Calculated properties

Crystal, Space group, Case, expt., Functional, Remark, Volume [Å^3/atom]
AuNi2Sn, Cmcm, +1.2% biaxial strain in the (001) plane, -, PBEsol, -, 14.4
InGa2N3, R3, +1.2% biaxial strain in the (0001) plane, -, PBE, -, 13.4
GeMgO3, R32, -0.8% biaxial strain in the (11-20) plane, "unstrained GeMgO3 (C2/c): volume 10.88 Å³/atom (293 K, diffraction)", PBE, -, 9.9
GeI3Tl, R3m, -, -, PET-OMat-S (machine-learned potential), -, 46.4
HfO9Pb3Ti2, P4mm, -, -, SevenNet-l3i5 (machine-learned potential), doubtful: it relaxed to a cell whose proportions differ from the given one's by over 8%, 14.2
Pb5S2Se2Te, I4mm, I4mm order with 40% unlike pairs, -, PBE, -, 30.9
CGeSiSn, Pmn2_1, -2% uniaxial strain along [001], -, PBEsol+D3(BJ), -, 17.7
ClHNa2, R-3m, +2% biaxial strain in the (0001) plane, -, LDA, -, 17.6
Ag2In2Se3Te, Fmm2, -, -, r2SCAN, -, 29.4
CuAlS2, P63/mmc, -, CuAlS2 (I-42d): volume 18.38 Å³/atom (diffraction), PBE, -, 19.0
B11 TiAg, P4/nmm, -, TiAg (P4/mmm): volume 17.17 Å³/atom (diffraction), PET-OMat-S (machine-learned potential), -, 17.5
pyrite-type AlHO2, -, -, AlHO2 (Pnma): volume 7.38 Å³/atom (diffraction), PET-OMat-S (machine-learned potential), -, 6.9